DFT results

As7Ba11InSb2 (space group Iba2) / r2SCAN+rVV10 / formation energy: -1.3 eV per atom
Fe2Pd (space group Cmcm) / r2SCAN meta-GGA / formation energy: 0.0 eV per atom
L12 Cu3Pt / r2SCAN meta-GGA / formation energy: -0.2 eV per atom [measured: formation enthalpy -43.2 kJ/mol]
K2Hf3O6(O2) (space group C2/m) / HSEsol / formation energy: -2.9 eV per atom
rock-salt ZnO (space group Fm-3m) / r2SCAN meta-GGA / formation energy: -1.5 eV per atom [measured: ZnO (hexagonal, P63mc): formation enthalpy -351 kJ/mol (298 K)]
LiNb2Pd (space group P4/nmm) / r2SCAN meta-GGA / formation energy: -0.2 eV per atom
CrCs2Te2 (space group Ibam) / r2SCAN meta-GGA / formation energy: -0.9 eV per atom
P2SnTeZn2 (space group I-4m2) / r2SCAN meta-GGA / formation energy: -0.4 eV per atom
AsSiW2 (space group P-6m2) / r2SCAN meta-GGA / formation energy: 0.0 eV per atom
TlBa2PbO6 (space group Pmna) / r2SCAN+rVV10 / formation energy: -1.8 eV per atom
ordered CdSnAs0.5P1.5 (space group C2) / r2SCAN+rVV10 / formation energy: -0.2 eV per atom
Nb3S2 (space group I4/mmm) / rev-vdW-DF2 / formation energy: -0.8 eV per atom
TaON (tantalum oxynitride) (space group Pmn21) / r2SCAN meta-GGA / formation energy: -2.1 eV per atom
MgO6Rh2Ti (space group Pc) / r2SCAN+U / formation energy: -2.1 eV per atom
F6Na3Tl (space group Pna21) / r2SCAN meta-GGA / formation energy: -2.6 eV per atom
MnO3Zn (space group R3c) / r2SCAN meta-GGA / formation energy: -1.8 eV per atom
Si15C16P (space group I-43m) / r2SCAN meta-GGA / formation energy: -0.2 eV per atom
Ta3Mo3N4 (space group Amm2) / r2SCAN meta-GGA / formation energy: -0.9 eV per atom
Na2CaNb4O8 (space group P2/c) / HSE06 hybrid DFT / formation energy: -2.5 eV per atom
Na2MgNb4O8 (space group R-3m) / HSE06 hybrid DFT / formation energy: -2.4 eV per atom
InSc7Se16Sn4 (space group R3m) / r2SCAN+rVV10 / formation energy: -1.3 eV per atom
CaGa2O4 (calcium gallate) (space group P21/m) / r2SCAN meta-GGA / formation energy: -2.4 eV per atom
Be9Cu2SnTe12 (space group P-42m) / r2SCAN meta-GGA / formation energy: -0.4 eV per atom
Ca6CSb2O (space group Fm-3m) / r2SCAN meta-GGA / formation energy: -1.3 eV per atom
CuNbZr (space group P4/nmm) / r2SCAN meta-GGA / formation energy: -0.1 eV per atom
magnesium metasilicate post-perovskite / r2SCAN meta-GGA / formation energy: -2.8 eV per atom [measured: MgSiO3 (enstatite, Pbca): formation enthalpy -1545.1 kJ/mol (298 K)]
Ag2CuTi6 (space group I4/mmm) / r2SCAN meta-GGA / formation energy: -0.1 eV per atom
Sc2Se3 (space group Fddd) / HSE06 hybrid DFT / formation energy: -1.9 eV per atom
PON (phosphorus oxynitride) (space group Pca21) / r2SCAN meta-GGA / formation energy: -1.0 eV per atom [measured: PON (alloy, I-42d): formation enthalpy -371.7 kJ/mol, or -1.284 eV/atom (298 K, high-temperature solution calorimetry in sodium molybdate melt)]
Al2B2Be7O15Si (space group R3m) / r2SCAN meta-GGA / formation energy: -2.8 eV per atom
PtSe4Sn (space group P2/c) / HSE06+D3 / formation energy: -0.5 eV per atom
Bi2CaO4 (space group Pbam) / r2SCAN+rVV10 / formation energy: -1.9 eV per atom